DFT results

r2SCAN+rVV10 run on As₄KN₃O₆ (P6/mmm) finished: volume = 15.6 Å³/atom
r2SCAN+rVV10 run on Br₈Ga₂Mg (P-3m1) finished: volume = 28.9 Å³/atom
r2SCAN meta-GGA run on Li₄N₄WZn (Pmmn) finished: volume = 10.8 Å³/atom
r2SCAN meta-GGA run on Si₃Sr₅ (I4/mcm) finished: volume = 32.3 Å³/atom [measured: volume = 32.17 Å³/atom (298 K, diffraction)]